## ordered In0.5Al0.5N in P-4m2
PBEsol+D3 results
theoretical smallest direct gap: 1.277 eV
measured: In0.5Al0.5N (alloy, wurtzite, P63mc): optical gap = 2.56 eV (film, sputtered on sapphire, degenerate n-type 10^20-10^21 cm-3, Burstein-Moss shifted)

## BaLuIn2 in P4/mmm
r2SCAN+SOC results
theoretical band gap: 0.00 eV

## ZrZnAg in P4/nmm
MACE-MPA-0 (machine-learned potential) results
lowest optical phonon at the zone centre (negative if imaginary): 68.35 cm⁻¹

## yttrium oxytelluride in I4/mmm, under 10 GPa pressure
DFT-r2SCAN results
remark: without LO-TO splitting
highest zone-center phonon: 567 cm-1

## copper zinc tin sulphide in I-42m, uniaxial strain ε = +2.25% along [100]
N12 results
remark: without LO-TO splitting
highest zone-center phonon: 347 cm-1
measured: unstrained Cu2ZnSnS4 (I-4): highest zone-centre phonon = 352 cm⁻¹ (single crystal, polarised Raman scattering)

## ordered Ta0.25Nb0.75Se2 in R3m
HSE06+D3(BJ) results
density of states within about 0.4 eV of the Fermi level: 0.531 states/eV per atom
highest zone-centre vibration of the computed cell: 298.3 cm⁻¹

## As2ZrO5 in Cmc2_1
DFT-r2SCAN results
lowest optical phonon at the zone centre (negative if imaginary): 34.14 cm⁻¹
mean electronic relative permittivity: 3.955
long-wavelength refractive index (mean over directions): 1.989

## α-stannous telluride
DFT-PBEsol results
lattice constant a: 4.439 Å
lattice constant c: 10.88 Å
density: 6.607 g/cm³
mean distance to the nearest neighbour: 3.115 Å
mean distance from Sn to its 6 nearest neighbours: 3.140 Å
measured: SnTe (rock salt, Fm-3m): density = 6410 kg/m³ (300 K)

## BaCu2GeSe4 in I222, biaxially strained by -0.75% in the (001) plane
DFT-HSE06 results
theoretical band gap: 1.22 eV
measured: unstrained BaCu2GeSe4 (P31): band gap = 1.91 eV (powder, optical)

## dilithium cyanamide in R-3m
RPA@r2SCAN results
formation energy: -0.68 eV/atom

## CdNiSnSe4 in I-4
DFT (LDA) results
remark: not the ground state
magnetic moment: 0.26 μB/atom

## CaCo2Si2 in I4/mmm, biaxially strained by -1.2% in the (001) plane
DFT-PBEsol results
remark: without LO-TO splitting
highest zone-center phonon: 415 cm-1

## InSb3STe5 in Pm, on the lattice of BiSb3STe5
rVV10 results
remark: doubtful: the gap is so narrow that the bands may be crossed or inverted
theoretical smallest direct gap: 0.368 eV

## SrPtGeSi2 in Fmm2
DFT-HSE06 results
volume: 19.1 Å³/atom

## 2H-silver aluminium oxide
DFT-PBEsol results
volume: 11.0 Å³/atom
measured: volume = 11.09 Å³/atom (diffraction)

## MoNiAl in Imma
PET-OMat-S (machine-learned potential) results
lowest optical phonon at the zone centre (negative if imaginary): 111.3 cm⁻¹

## BaAg2SnS2Se2 in C2, biaxially strained by -2% in the (001) plane
DFT-r2SCAN results
lowest optical phonon at the zone centre (negative if imaginary): 40.62 cm⁻¹

## NaSbTe2 in R-3m
DFT-PBEsol results
volume: 30.9 Å³/atom

## LuZr3In2 in P-3m1
DFT-HSE06 results
remark: without LO-TO splitting
highest zone-center phonon: 196 cm-1

## AgCd2GaS4 in I-42m
DFT-PBEsol results
hole mass (harmonic mean over directions): 0.377 m_e
shear modulus (Hill average): 19.59 GPa
Young's modulus (Hill average): 53.49 GPa
elastic constant C11: 82.69 GPa
elastic constant C12: 59.15 GPa
elastic constant C13: 58.24 GPa

## KAgGa2S4 in I-42m
r2SCAN+D3(BJ) results
remark: doubtful
hole mass (harmonic mean over directions): 1.669 m_e

## Pb3CdSe4 in C2/m, biaxially strained by -0.75% in the (010) plane
DFT-PBEsol results
theoretical smallest direct gap: 0.680 eV

## FeB-type hafnium monoboride
DFT-PBEsol results
bulk modulus: 208 GPa

## YInSe2 in Amm2
MVS results
theoretical band gap: 0.44 eV

## B2Al2NAs2P in P1
DFT-PBEsol results
formation energy: -0.30 eV/atom

## Ta2GaC in R3m
TM results
volume: 14.0 Å³/atom

## YNbO4 in P2/c, -1.2% uniaxial strain along [100]
DFT-PBEsol results
lowest optical phonon at the zone centre (negative if imaginary): 139.6 cm⁻¹

## AuIn3As2Te2 in P-4m2, under 4 GPa pressure
HISS results
volume: 28.5 Å³/atom

## Zn2La2CuAgP4 in Cm
SCAN+rVV10 results
remark: doubtful: it includes the strain energy of another functional's geometry
formation energy: -0.84 eV/atom

## CsRb3Pb4I12 in Pm
DFT-r2SCAN results
transverse speed of sound in a polycrystal: 1.104 km/s
elastic Debye temperature: 103.3 K

## α-Zn2V2O7 in C2/c
r2SCAN0 results
theoretical band gap: 5.29 eV

## V6WPt in I4/mmm
DFT-PBEsol results
lowest optical phonon at the zone centre (negative if imaginary): 145.3 cm⁻¹